Relaxed structures from a DFT study of Fe on Ge's site in GeSe2 (I-42d)

They can include metastable forms and reference structures, such as a clean host or a free molecule. Learned potentials proposed many of the starting structures, and made any amorphous part.

A periodic cell (FeGe15Se32, charge +1, net moment 1 μB), relaxed in HSE06:
48
Lattice="-11.5864 0 0 0 -11.5864 0 -5.7932 -5.7932 9.6418" pbc="T T T"
Ge -5.797 -11.581 0.001
Ge -5.8 -5.792 0.003
Se -10.217 -10.202 1.185
Se -4.353 -10.162 1.216
Se -7.215 -7.257 1.201
Se -1.425 -7.274 1.165
Se -10.161 -4.322 1.178
Se -4.381 -4.34 1.209
Se -7.238 -1.427 1.2
Se -1.392 -1.409 1.176
Ge -11.598 -8.698 2.411
Ge -5.781 -8.689 2.406
Ge -11.581 -2.896 2.41
Ge -5.809 -2.883 2.399
Se -10.131 -13.045 3.607
Se -4.31 -13.04 3.563
Se -13.03 -10.125 3.632
Se -7.242 -10.108 3.611
Se -10.151 -7.263 3.601
Se -4.333 -7.266 3.614
Se -13.028 -4.331 3.609
Se -7.229 -4.302 3.64
Ge -8.704 -14.478 4.83
Ge -14.48 -8.69 4.83
Ge -8.693 -8.678 4.814
Ge -2.903 -2.899 4.799
Se -13.066 -13.048 6.019
Se -10.107 -10.147 6.008
Se -13.038 -7.235 6.014
Se -7.265 -7.226 6.016
Se -10.135 -4.351 6.022
Se -4.329 -4.347 6.01
Se -7.265 -13.076 6.078
Se -4.326 -10.125 6.05
Ge -14.486 -11.601 7.235
Ge -8.686 -11.572 7.243
Ge -14.473 -5.784 7.214
Ge -8.697 -5.782 7.227
Se -13.05 -15.947 8.449
Se -15.951 -13.024 8.432
Se -10.125 -12.999 8.45
Se -13.038 -10.17 8.429
Se -7.219 -10.137 8.426
Se -15.956 -7.185 8.432
Se -7.216 -15.978 8.484
Se -10.093 -7.21 8.484
Ge -5.793 -11.58 9.634
Fe -5.789 -5.808 9.614

A periodic cell (FeGe15Se32, charge +1, net moment 3 μB), relaxed in HSE06:
48
Lattice="-11.5864 0 0 0 -11.5864 0 -5.7932 -5.7932 9.6418" pbc="T T T"
Ge -5.772 -11.572 0.013
Ge -11.579 -5.806 0.028
Ge -5.808 -5.789 0.06
Se -10.175 -10.193 1.103
Se -1.443 -1.424 1.051
Se -7.217 -7.29 1.231
Se -1.434 -7.259 1.213
Se -10.181 -4.324 1.214
Se -4.372 -4.331 1.242
Se -7.221 -1.415 1.203
Se -4.331 -10.169 1.254
Ge -11.624 -2.834 2.348
Ge -11.603 -8.774 2.352
Ge -5.758 -8.698 2.445
Ge -5.797 -2.856 2.421
Se -10.14 -13.017 3.557
Se -4.355 -13.008 3.634
Se -13.031 -10.161 3.625
Se -10.138 -7.355 3.554
Se -4.31 -7.26 3.633
Se -13.058 -4.255 3.585
Se -7.23 -4.305 3.612
Se -7.189 -10.138 3.664
Ge -2.909 -14.437 4.83
Ge -14.425 -8.672 4.827
Ge -8.676 -8.725 4.821
Ge -8.771 -2.932 4.762
Se -10.236 -4.414 5.865
Se -13.067 -13 6.046
Se -10.089 -10.196 6.023
Se -12.978 -7.195 5.976
Se -7.288 -7.215 6.008
Se -4.292 -4.352 6.027
Se -4.29 -10.034 6.118
Se -7.33 -13.254 6.181
Ge -8.772 -5.761 7.13
Ge -14.411 -5.769 7.212
Ge -14.482 -11.566 7.281
Ge -8.694 -11.619 7.287
Se -12.971 -15.933 8.424
Se -15.933 -13.015 8.45
Se -7.195 -10.176 8.411
Se -7.414 -15.904 8.459
Se -10.141 -13.013 8.513
Se -13.032 -10.154 8.493
Se -15.816 -7.168 8.491
Se -10.074 -7.199 8.474
Fe -5.827 -5.758 9.487

A periodic cell (FeGe15Se32, charge +2, net moment 2 μB), relaxed in DD-RSH-CAM with forces of up to 0.13 eV/Å left:
48
Lattice="-11.5864 0 0 0 -11.5864 0 -5.7932 -5.7932 9.6418" pbc="T T T"
Ge -5.813 -5.794 0.011
Ge -11.578 -5.797 0.069
Se -1.486 -1.591 1.084
Se -10.134 -10.152 1.161
Se -4.335 -10.202 1.201
Se -7.213 -7.293 1.183
Se -1.415 -7.26 1.245
Se -4.409 -4.312 1.201
Se -7.257 -1.345 1.201
Se -10.173 -4.335 1.274
Ge -11.548 -8.727 2.401
Ge -5.747 -8.685 2.39
Ge -5.844 -2.86 2.384
Ge -11.639 -2.922 2.465
Se -10.184 -13.021 3.589
Se -4.348 -13.023 3.578
Se -13.001 -10.163 3.609
Se -10.108 -7.295 3.613
Se -4.279 -7.262 3.563
Se -7.264 -4.28 3.609
Se -7.145 -10.112 3.659
Se -13.094 -4.342 3.665
Ge -8.75 -14.462 4.801
Ge -2.969 -14.483 4.838
Ge -14.439 -8.694 4.781
Ge -8.633 -8.689 4.821
Se -12.973 -7.243 5.937
Se -10.209 -4.348 5.927
Se -13.138 -13.024 6.039
Se -10.058 -10.158 6.009
Se -7.253 -7.175 6.031
Se -4.356 -4.421 6.031
Se -7.282 -13.147 6.134
Se -4.328 -10.007 6.112
Ge -8.764 -5.748 7.144
Ge -14.402 -5.818 7.152
Ge -14.522 -11.554 7.272
Ge -8.675 -11.574 7.283
Se -13.031 -15.927 8.376
Se -7.173 -10.137 8.447
Se -10.114 -7.209 8.415
Se -7.409 -15.892 8.496
Se -15.956 -12.997 8.456
Se -10.121 -12.998 8.474
Se -13.037 -10.154 8.451
Se -15.692 -7.28 8.536
Ge -11.587 -5.769 9.574
Fe -5.787 -5.806 9.585

A periodic cell (FeGe15Se32, charge +1, net moment 3 μB), relaxed in DD-RSH-CAM with forces of up to 0.12 eV/Å left:
48
Lattice="-11.5864 0 0 0 -11.5864 0 -5.7932 -5.7932 9.6418" pbc="T T T"
Ge -5.779 -11.564 0
Ge -11.581 -5.805 0.04
Ge -5.805 -5.784 0.066
Se -10.149 -10.151 1.12
Se -1.474 -1.478 1.062
Se -4.335 -10.172 1.246
Se -7.2 -7.297 1.235
Se -1.414 -7.266 1.227
Se -10.188 -4.331 1.233
Se -7.219 -1.406 1.206
Se -4.377 -4.324 1.25
Ge -11.566 -8.765 2.367
Ge -5.805 -2.852 2.428
Ge -11.648 -2.838 2.353
Ge -5.75 -8.706 2.455
Se -10.141 -13.017 3.534
Se -13.028 -10.158 3.606
Se -10.124 -7.335 3.589
Se -4.31 -7.248 3.626
Se -13.059 -4.253 3.623
Se -7.238 -4.31 3.603
Se -4.373 -13.002 3.655
Se -7.167 -10.15 3.683
Ge -8.787 -2.934 4.739
Ge -2.922 -14.436 4.843
Ge -14.4 -8.65 4.799
Ge -8.67 -8.732 4.817
Se -10.249 -4.403 5.849
Se -12.939 -7.188 5.932
Se -13.085 -12.983 6.045
Se -10.081 -10.208 6.014
Se -7.31 -7.202 6.012
Se -4.285 -4.371 6.041
Se -4.263 -9.992 6.136
Se -7.341 -13.28 6.186
Ge -8.793 -5.742 7.118
Ge -14.394 -5.811 7.189
Ge -14.486 -11.563 7.305
Ge -8.693 -11.622 7.29
Se -13.001 -15.941 8.418
Se -7.465 -15.855 8.433
Se -7.193 -10.184 8.406
Se -15.775 -7.258 8.428
Se -15.936 -13.015 8.459
Se -10.142 -13.006 8.517
Se -13.036 -10.149 8.506
Se -10.085 -7.187 8.462
Fe -5.818 -5.772 9.484

A periodic cell (FeGe15Se32, net moment 4 μB), relaxed in DD-RSH-CAM:
48
Lattice="-11.5864 0 0 0 -11.5864 0 -5.7932 -5.7932 9.6418" pbc="T T T"
Fe -0.048 -11.583 0.014
Se -1.487 -1.627 1.132
Se -10.156 -10.118 1.201
Se -4.375 -10.141 1.229
Se -7.216 -7.259 1.184
Se -1.422 -7.225 1.214
Se -10.177 -4.346 1.203
Se -4.37 -4.346 1.194
Se -7.207 -1.428 1.219
Ge -11.56 -8.689 2.384
Ge -5.796 -8.68 2.423
Ge -11.627 -2.954 2.44
Ge -5.771 -2.87 2.398
Se -4.206 -13.065 3.536
Se -10.158 -13.064 3.558
Se -13.024 -10.105 3.591
Se -4.333 -7.262 3.61
Se -10.172 -7.24 3.639
Se -7.196 -4.277 3.637
Se -7.236 -10.082 3.653
Se -13.013 -4.389 3.697
Ge -8.716 -14.466 4.803
Ge -14.476 -8.691 4.811
Ge -8.702 -8.649 4.829
Ge -14.453 -2.935 4.859
Se -10.137 -4.367 5.946
Se -13.052 -13.03 6.039
Se -7.286 -13.009 5.989
Se -4.32 -10.157 6.001
Se -10.122 -10.121 6.017
Se -13.066 -7.252 6.026
Se -7.288 -7.228 6.062
Se -4.325 -4.338 6.064
Ge -14.485 -11.587 7.236
Ge -8.691 -11.553 7.216
Ge -8.698 -5.731 7.239
Ge -14.506 -5.823 7.266
Se -13.025 -15.964 8.41
Se -7.295 -15.913 8.44
Se -15.932 -13.016 8.427
Se -10.099 -12.988 8.449
Se -13.044 -10.164 8.447
Se -7.183 -10.148 8.387
Se -10.149 -7.186 8.415
Se -15.903 -7.252 8.469
Ge -11.586 -17.365 9.64
Ge -17.376 -11.597 9.64
Ge -11.59 -11.588 9.639

A periodic cell (FeGe15Se32, charge -2, net moment 4 μB), relaxed in DD-RSH-CAM:
48
Lattice="-11.5864 0 0 0 -11.5864 0 -5.7932 -5.7932 9.6418" pbc="T T T"
Ge -11.59 -5.796 0.011
Ge -5.796 -5.793 0.006
Se -4.372 -10.15 1.226
Se -10.082 -10.046 1.228
Se -7.215 -7.266 1.187
Se -1.397 -7.23 1.238
Se -10.204 -4.357 1.238
Se -4.378 -4.332 1.198
Se -1.52 -1.541 1.208
Se -7.211 -1.442 1.21
Ge -11.481 -8.684 2.382
Ge -5.79 -8.698 2.42
Ge -11.706 -2.892 2.372
Ge -5.797 -2.885 2.421
Se -10.156 -13.081 3.525
Se -13.009 -10.089 3.55
Se -4.336 -7.278 3.612
Se -7.241 -4.304 3.622
Se -4.359 -13.094 3.673
Se -7.225 -10.08 3.673
Se -10.158 -7.221 3.705
Se -13.003 -4.355 3.715
Ge -14.431 -8.695 4.79
Ge -8.751 -2.89 4.786
Ge -8.687 -8.638 4.851
Ge -14.485 -2.945 4.859
Se -13.01 -7.218 5.921
Se -10.166 -4.375 5.921
Se -13.063 -13.038 6.031
Se -7.309 -13.019 5.967
Se -4.289 -10.156 5.969
Se -10.113 -10.133 6.019
Se -7.284 -7.227 6.093
Se -4.296 -4.37 6.096
Ge -14.489 -11.588 7.22
Ge -8.689 -11.579 7.214
Ge -8.689 -5.679 7.244
Ge -14.469 -5.901 7.253
Se -13.011 -15.99 8.397
Se -7.33 -15.863 8.397
Se -15.935 -13.003 8.425
Se -7.231 -10.172 8.415
Se -15.822 -7.296 8.418
Se -10.143 -7.177 8.396
Se -10.114 -12.996 8.46
Se -13.052 -10.171 8.455
Ge -11.58 -5.793 9.629
Fe -5.795 -5.788 9.632

A periodic cell (FeGe15Se32, charge -3, net moment 3 μB), relaxed in DD-RSH-CAM with forces of up to 0.10 eV/Å left:
48
Lattice="-11.5864 0 0 0 -11.5864 0 -5.7932 -5.7932 9.6418" pbc="T T T"
Ge -5.805 -5.748 0.049
Fe -11.563 -0.037 0.005
Se -1.317 -7.232 1.105
Se -4.427 -10.156 1.204
Se -10.036 -10.05 1.203
Se -7.23 -7.261 1.185
Se -10.221 -4.366 1.178
Se -1.534 -1.542 1.221
Se -4.386 -4.331 1.278
Se -7.224 -1.458 1.256
Ge -11.436 -8.659 2.32
Ge -5.816 -8.694 2.423
Ge -11.781 -2.976 2.373
Ge -5.767 -2.841 2.504
Se -13.01 -10.046 3.436
Se -10.184 -13.156 3.483
Se -4.328 -7.266 3.552
Se -7.246 -4.309 3.632
Se -7.216 -10.062 3.732
Se -10.159 -7.203 3.693
Se -13.058 -4.372 3.737
Se -4.343 -13.096 3.758
Ge -14.404 -8.671 4.731
Ge -8.79 -2.927 4.786
Ge -8.716 -8.626 4.882
Ge -14.46 -14.529 5.104
Se -12.804 -12.709 5.939
Se -4.221 -10.128 5.936
Se -13.009 -7.24 5.931
Se -7.365 -13.028 5.956
Se -10.169 -10.157 5.992
Se -4.435 -4.647 6.037
Se -10.202 -4.38 5.965
Se -7.309 -7.186 6.101
Ge -8.731 -11.578 7.21
Ge -14.324 -11.499 7.168
Ge -14.553 -5.989 7.255
Ge -8.714 -5.668 7.291
Se -13.073 -16.026 8.343
Se -15.843 -12.98 8.255
Se -7.201 -10.168 8.321
Se -10.177 -7.179 8.414
Se -7.362 -15.88 8.485
Se -10.092 -12.965 8.55
Se -13.084 -10.08 8.603
Se -15.764 -7.405 8.56
Ge -5.722 -11.599 9.508
Ge -11.648 -5.798 9.626

A periodic cell (FeGe15Se32, charge -4, net moment 2 μB), relaxed in DD-RSH-CAM:
48
Lattice="-11.5864 0 0 0 -11.5864 0 -5.7932 -5.7932 9.6418" pbc="T T T"
Ge -5.783 -5.715 0.067
Se -1.35 -1.427 0.989
Se -10.101 -10.09 1.056
Se -4.424 -10.035 1.093
Se -1.359 -7.256 1.142
Se -7.264 -7.206 1.174
Se -10.215 -4.469 1.309
Se -4.312 -4.34 1.291
Se -7.085 -1.426 1.275
Ge -11.474 -8.779 2.261
Ge -11.725 -2.835 2.307
Ge -5.889 -8.714 2.377
Ge -5.6 -2.747 2.528
Se -10.053 -13.062 3.401
Se -13.073 -10.126 3.414
Se -4.375 -7.309 3.512
Se -7.107 -4.213 3.647
Se -4.145 -12.979 3.683
Se -7.296 -10.095 3.678
Se -10.251 -7.301 3.687
Se -12.972 -4.141 3.764
Ge -2.849 -8.698 4.684
Ge -8.731 -2.873 4.735
Ge -8.729 -8.635 4.873
Ge -14.495 -14.485 5.287
Se -13.131 -7.13 5.805
Se -10.166 -4.397 5.804
Se -12.883 -12.676 5.933
Se -7.326 -13.055 6.029
Se -10.131 -10.165 6.037
Se -4.247 -10.065 5.988
Se -7.271 -7.163 6.03
Se -4.921 -4.974 6.782
Ge -14.359 -11.456 7.213
Ge -8.74 -5.676 7.213
Ge -8.687 -11.575 7.252
Ge -14.65 -6.171 7.406
Se -13.105 -16.104 8.287
Se -15.85 -12.966 8.291
Se -10.238 -7.201 8.258
Se -7.179 -10.16 8.386
Se -10.1 -12.954 8.545
Se -13.073 -10.046 8.629
Se -7.655 -15.908 8.665
Se -15.501 -7.649 8.91
Fe -5.689 -5.856 9.079
Ge -17.319 -11.614 9.59
Ge -11.593 -5.777 9.553

A periodic cell (FeGe15Se32, net moment 2 μB), relaxed in DD-RSH-CAM:
48
Lattice="-11.5864 0 0 0 -11.5864 0 -5.7932 -5.7932 9.6418" pbc="T T T"
Ge -5.78 -11.573 0.031
Ge -11.592 -5.808 0.027
Ge -5.799 -5.793 0.046
Se -1.499 -1.425 1.144
Se -10.103 -10.18 1.18
Se -7.203 -7.283 1.229
Se -1.4 -7.288 1.217
Se -10.211 -4.321 1.218
Se -4.382 -4.33 1.24
Se -7.216 -1.425 1.231
Se -4.346 -10.163 1.265
Ge -11.679 -2.834 2.344
Ge -11.528 -8.776 2.356
Ge -5.805 -2.877 2.444
Ge -5.764 -8.696 2.458
Se -10.144 -13.034 3.52
Se -13.025 -10.145 3.585
Se -10.128 -7.317 3.594
Se -4.31 -7.259 3.633
Se -13.052 -4.284 3.617
Se -7.252 -4.313 3.624
Se -4.385 -13.038 3.681
Se -7.179 -10.12 3.701
Ge -2.913 -14.474 4.837
Ge -14.397 -8.668 4.8
Ge -8.68 -8.7 4.834
Ge -8.794 -2.925 4.758
Se -10.259 -4.406 5.848
Se -12.926 -7.191 5.9
Se -13.083 -13.013 6.04
Se -10.099 -10.176 6.021
Se -7.315 -7.196 6.042
Se -7.347 -13.187 6.101
Se -4.267 -10.019 6.104
Se -4.268 -4.385 6.062
Ge -8.793 -5.711 7.148
Ge -14.364 -5.833 7.194
Ge -14.482 -11.566 7.268
Ge -8.704 -11.613 7.264
Se -12.989 -15.951 8.436
Se -7.476 -15.828 8.399
Se -15.937 -13.004 8.44
Se -7.225 -10.188 8.423
Se -10.138 -13.013 8.5
Se -13.035 -10.162 8.491
Se -15.693 -7.266 8.454
Se -10.095 -7.174 8.474
Fe -5.821 -5.765 9.412

A periodic cell (FeGe15Se32, net moment 4 μB), relaxed in DD-RSH-CAM:
48
Lattice="-11.5864 0 0 0 -11.5864 0 -5.7932 -5.7932 9.6418" pbc="T T T"
Ge -5.79 -11.574 0.017
Ge -11.585 -5.79 0.01
Ge -5.808 -5.788 0.057
Se -1.474 -1.449 1.079
Se -10.11 -10.087 1.157
Se -7.205 -7.288 1.235
Se -1.402 -7.244 1.22
Se -10.195 -4.324 1.216
Se -4.372 -4.339 1.245
Se -7.219 -1.442 1.202
Se -4.34 -10.188 1.262
Ge -11.659 -2.833 2.333
Ge -11.525 -8.705 2.373
Ge -5.746 -8.691 2.448
Ge -5.802 -2.878 2.427
Se -10.137 -13.032 3.526
Se -12.988 -10.11 3.591
Se -10.134 -7.282 3.644
Se -4.297 -7.271 3.638
Se -13.058 -4.264 3.6
Se -7.261 -4.318 3.597
Se -4.393 -13.034 3.667
Se -7.179 -10.112 3.682
Ge -2.914 -14.456 4.838
Ge -14.401 -8.684 4.823
Ge -8.683 -8.703 4.826
Ge -8.784 -2.934 4.75
Se -10.245 -4.381 5.896
Se -10.086 -10.212 6
Se -4.263 -10.117 6.016
Se -12.979 -7.191 5.967
Se -7.301 -7.222 6.044
Se -7.332 -13.251 6.15
Se -13.049 -13.047 6.052
Se -4.29 -4.358 6.051
Ge -8.78 -5.745 7.135
Ge -14.463 -11.575 7.239
Ge -14.435 -5.822 7.23
Ge -8.695 -11.632 7.268
Se -12.999 -15.956 8.428
Se -7.446 -15.869 8.447
Se -15.92 -12.991 8.439
Se -7.227 -10.189 8.399
Se -15.861 -7.222 8.405
Se -10.149 -13.01 8.505
Se -13.036 -10.167 8.479
Se -10.091 -7.18 8.468
Fe -5.773 -17.322 9.556

A periodic cell (FeGe15Se32, charge +2), relaxed in DD-RSH-CAM:
48
Lattice="-11.5864 0 0 0 -11.5864 0 -5.7932 -5.7932 9.6418" pbc="T T T"
Fe -11.577 -11.606 0.043
Ge -11.585 -5.795 0.037
Se -1.389 -7.391 1.148
Se -1.429 -1.413 1.127
Se -10.142 -10.261 1.17
Se -4.33 -10.187 1.214
Se -7.192 -7.276 1.169
Se -4.376 -4.343 1.216
Se -7.237 -1.424 1.201
Se -10.197 -4.33 1.257
Ge -11.529 -8.768 2.443
Ge -5.742 -8.663 2.398
Ge -11.643 -2.865 2.439
Ge -5.819 -2.891 2.397
Se -4.338 -13.054 3.591
Se -7.172 -10.082 3.639
Se -10.122 -7.281 3.6
Se -4.251 -7.268 3.579
Se -13.063 -4.331 3.624
Se -7.265 -4.305 3.61
Se -10.174 -13.023 3.651
Se -12.971 -10.171 3.681
Ge -8.695 -14.465 4.833
Ge -14.456 -8.721 4.838
Ge -8.636 -8.651 4.837
Ge -2.952 -2.925 4.832
Se -4.31 -10.178 6.011
Se -10.064 -10.14 6
Se -13.049 -7.256 6.041
Se -7.239 -7.17 6.043
Se -4.371 -4.397 6.034
Se -10.128 -4.338 6.032
Se -13.084 -13.115 6.067
Se -7.242 -13.079 6.073
Ge -8.656 -11.578 7.248
Ge -14.49 -5.814 7.236
Ge -14.473 -11.592 7.257
Ge -8.713 -5.768 7.273
Se -13.043 -15.95 8.421
Se -13.011 -10.158 8.417
Se -10.148 -7.222 8.435
Se -15.918 -13.016 8.476
Se -10.096 -13.006 8.454
Se -7.207 -10.153 8.458
Se -15.933 -7.169 8.536
Se -7.232 -15.991 8.57
Ge -11.589 -17.374 9.638
Ge -11.577 -11.581 9.634

A periodic cell (FeGe15Se32, charge +2, net moment 2 μB), relaxed in DD-RSH-CAM with forces of up to 0.11 eV/Å left:
48
Lattice="-11.5864 0 0 0 -11.5864 0 -5.7932 -5.7932 9.6418" pbc="T T T"
Ge -5.764 -5.772 0.029
Ge -11.538 -5.827 0.051
Se -1.586 -1.768 1.012
Se -4.299 -10.156 1.195
Se -7.159 -7.261 1.211
Se -1.381 -7.346 1.181
Se -4.328 -4.333 1.22
Se -7.174 -1.425 1.204
Se -10.157 -4.368 1.28
Se -10.176 -10.415 1.408
Ge -5.704 -8.656 2.423
Ge -11.682 -2.989 2.427
Ge -5.73 -2.842 2.4
Ge -11.534 -8.704 2.483
Se -10.324 -12.969 3.57
Se -4.171 -13.047 3.564
Se -10.08 -7.246 3.599
Se -7.234 -4.199 3.61
Se -12.965 -10.143 3.679
Se -7.117 -10.072 3.679
Se -4.253 -7.273 3.653
Se -13.034 -4.417 3.724
Ge -8.719 -14.342 4.749
Ge -8.611 -8.635 4.82
Ge -14.464 -8.738 4.883
Ge -14.478 -2.956 4.901
Se -10.173 -4.246 5.891
Se -7.268 -12.975 6.011
Se -4.298 -10.281 5.996
Se -10.064 -10.072 6.011
Se -7.252 -7.12 6.028
Se -4.365 -4.423 6.049
Se -13.022 -13.136 6.115
Se -13.036 -7.284 6.081
Ge -8.779 -5.688 7.123
Ge -14.434 -11.65 7.283
Ge -8.659 -11.491 7.252
Ge -14.523 -5.88 7.274
Se -10.191 -7.125 8.35
Se -7.088 -10.115 8.424
Se -15.967 -7.32 8.434
Se -13.184 -15.95 8.522
Se -7.356 -15.88 8.464
Se -15.932 -13.057 8.468
Se -10.05 -12.941 8.47
Se -13.048 -10.177 8.484
Ge -11.601 -17.315 9.637
Fe -5.899 -5.92 9.604

A periodic cell (FeGe15Se32, charge -4, net moment 4 μB), relaxed in DD-RSH-CAM:
48
Lattice="-11.5864 0 0 0 -11.5864 0 -5.7932 -5.7932 9.6418" pbc="T T T"
Ge -5.783 -5.722 0.051
Se -1.385 -1.452 1.019
Se -10.088 -10.061 1.08
Se -4.433 -10.037 1.115
Se -1.36 -7.262 1.107
Se -7.256 -7.205 1.179
Se -10.24 -4.467 1.268
Se -4.317 -4.344 1.279
Se -7.097 -1.433 1.295
Ge -11.473 -8.739 2.274
Ge -11.768 -2.876 2.316
Ge -5.884 -8.7 2.392
Ge -5.604 -2.766 2.531
Se -10.09 -13.085 3.378
Se -13.063 -10.112 3.397
Se -4.362 -7.294 3.51
Se -7.135 -4.227 3.621
Se -4.16 -13.032 3.742
Se -7.289 -10.063 3.709
Se -10.238 -7.274 3.697
Se -12.986 -4.193 3.79
Ge -2.837 -8.688 4.68
Ge -8.755 -2.887 4.712
Ge -8.735 -8.612 4.908
Ge -14.459 -14.505 5.341
Se -13.106 -7.139 5.807
Se -10.173 -4.401 5.813
Se -12.852 -12.65 5.917
Se -7.347 -13.044 5.972
Se -10.149 -10.164 6.035
Se -4.234 -10.079 5.958
Se -7.263 -7.146 6.06
Se -4.895 -4.984 6.708
Ge -8.699 -11.585 7.231
Ge -14.336 -11.45 7.201
Ge -8.737 -5.651 7.237
Ge -14.647 -6.185 7.391
Se -13.124 -16.114 8.315
Se -15.842 -12.973 8.252
Se -10.224 -7.187 8.292
Se -7.181 -10.169 8.355
Se -10.093 -12.963 8.542
Se -7.657 -15.836 8.64
Se -13.082 -10.039 8.646
Se -15.47 -7.696 8.865
Fe -5.638 -5.797 9.163
Ge -17.319 -11.629 9.546
Ge -11.601 -5.78 9.582

A periodic cell (FeGe15Se32, charge -1, net moment 3 μB), relaxed in DD-RSH-CAM:
48
Lattice="-11.5864 0 0 0 -11.5864 0 -5.7932 -5.7932 9.6418" pbc="T T T"
Ge -5.788 -11.581 0.019
Ge -5.792 -5.796 0.003
Se -10.087 -10.049 1.178
Se -7.211 -7.263 1.19
Se -1.413 -7.226 1.209
Se -10.193 -4.373 1.208
Se -4.375 -4.339 1.198
Se -1.501 -1.587 1.153
Se -7.209 -1.433 1.242
Se -4.37 -10.151 1.254
Ge -11.519 -8.69 2.349
Ge -5.791 -8.683 2.434
Ge -11.67 -2.935 2.377
Ge -5.781 -2.886 2.423
Se -10.162 -13.091 3.522
Se -4.28 -13.087 3.615
Se -13.015 -10.089 3.557
Se -4.332 -7.255 3.616
Se -7.219 -4.306 3.63
Se -7.234 -10.074 3.674
Se -10.181 -7.239 3.665
Se -13.008 -4.374 3.699
Ge -14.435 -8.675 4.791
Ge -8.709 -8.644 4.845
Ge -8.744 -2.901 4.782
Ge -14.463 -2.945 4.861
Se -10.167 -4.381 5.921
Se -13.055 -13.027 6.028
Se -7.31 -13.034 5.972
Se -10.126 -10.14 6.012
Se -4.287 -10.106 6.011
Se -13.022 -7.228 5.984
Se -7.313 -7.219 6.088
Se -4.294 -4.364 6.095
Ge -14.482 -11.579 7.223
Ge -8.696 -11.581 7.207
Ge -14.465 -5.856 7.284
Ge -8.718 -5.697 7.257
Se -13.003 -15.969 8.425
Se -7.347 -15.862 8.421
Se -15.933 -13.008 8.403
Se -7.218 -10.167 8.382
Se -10.157 -7.183 8.421
Se -10.112 -13.002 8.455
Se -13.043 -10.167 8.455
Se -15.817 -7.283 8.49
Fe -5.827 -17.363 9.634
Ge -5.8 -11.597 9.62

A periodic cell (FeGe15Se32, charge -1, net moment 5 μB), relaxed in DD-RSH-CAM:
48
Lattice="-11.5864 0 0 0 -11.5864 0 -5.7932 -5.7932 9.6418" pbc="T T T"
Ge -5.787 -11.58 0.014
Ge -5.794 -5.79 0.002
Se -10.133 -10.089 1.182
Se -4.375 -10.148 1.248
Se -7.208 -7.255 1.198
Se -1.419 -7.237 1.204
Se -10.196 -4.364 1.207
Se -4.371 -4.34 1.199
Se -1.476 -1.519 1.159
Se -7.206 -1.443 1.226
Ge -11.53 -8.683 2.368
Ge -5.787 -8.679 2.434
Ge -11.659 -2.903 2.367
Ge -5.788 -2.896 2.423
Se -10.149 -13.084 3.533
Se -13.015 -10.075 3.574
Se -4.325 -7.251 3.612
Se -7.239 -4.317 3.618
Se -4.346 -13.09 3.659
Se -7.234 -10.079 3.657
Se -10.161 -7.247 3.654
Se -13.013 -4.348 3.663
Ge -14.45 -8.679 4.807
Ge -8.7 -8.655 4.84
Ge -14.473 -2.933 4.843
Ge -8.732 -2.899 4.787
Se -13.048 -13.047 6.028
Se -7.306 -13.029 5.974
Se -10.126 -10.128 6.023
Se -4.287 -10.145 5.991
Se -13.035 -7.222 5.987
Se -10.147 -4.362 5.965
Se -7.304 -7.228 6.082
Se -4.291 -4.362 6.077
Ge -14.474 -11.59 7.213
Ge -8.698 -11.583 7.207
Ge -14.472 -5.849 7.269
Ge -8.698 -5.714 7.257
Se -13.015 -15.971 8.431
Se -7.287 -15.91 8.45
Se -15.934 -13.005 8.405
Se -10.122 -12.998 8.45
Se -13.041 -10.167 8.441
Se -7.229 -10.175 8.396
Se -10.142 -7.185 8.425
Se -15.854 -7.253 8.47
Ge -5.801 -11.598 9.625
Fe -5.799 -5.8 9.635

A periodic cell (FeGe15Se32, charge +1, net moment 3 μB), relaxed in DD-RSH-CAM:
48
Lattice="-11.5864 0 0 0 -11.5864 0 -5.7932 -5.7932 9.6418" pbc="T T T"
Ge -5.772 -11.577 0.05
Ge -11.613 -5.797 0.061
Ge -5.791 -5.798 0.111
Se -10.316 -10.458 1.227
Se -1.418 -7.311 1.216
Se -10.239 -4.289 1.226
Se -7.23 -1.417 1.234
Se -1.326 -1.162 1.174
Se -4.316 -10.182 1.268
Se -7.191 -7.307 1.279
Se -4.382 -4.318 1.294
Ge -11.652 -2.75 2.344
Ge -11.577 -8.818 2.351
Ge -5.718 -8.713 2.475
Ge -5.841 -2.872 2.467
Se -10.064 -7.428 3.512
Se -10.113 -13.006 3.57
Se -13.068 -10.153 3.623
Se -4.3 -7.227 3.638
Se -7.277 -4.347 3.612
Se -13.102 -4.16 3.559
Se -4.47 -12.995 3.725
Se -7.1 -10.166 3.73
Ge -8.646 -8.78 4.83
Ge -14.339 -8.575 4.801
Ge -8.836 -2.992 4.754
Ge -2.95 -14.39 4.852
Se -12.796 -7.107 5.788
Se -10.365 -4.451 5.776
Se -13.122 -12.914 6.042
Se -10.065 -10.271 6.002
Se -7.359 -7.175 6.013
Se -4.225 -4.413 6.046
Se -7.367 -13.396 6.251
Se -4.219 -9.785 6.279
Ge -14.261 -5.845 7.112
Ge -8.886 -5.716 7.086
Ge -8.701 -11.678 7.314
Ge -14.475 -11.497 7.354
Se -7.556 -15.763 8.282
Se -15.578 -7.401 8.291
Se -7.246 -10.205 8.434
Se -13.037 -15.968 8.495
Se -15.946 -12.964 8.457
Se -10.164 -13.035 8.548
Se -10.081 -7.178 8.493
Se -13 -10.132 8.569
Fe -5.785 -5.809 9.026
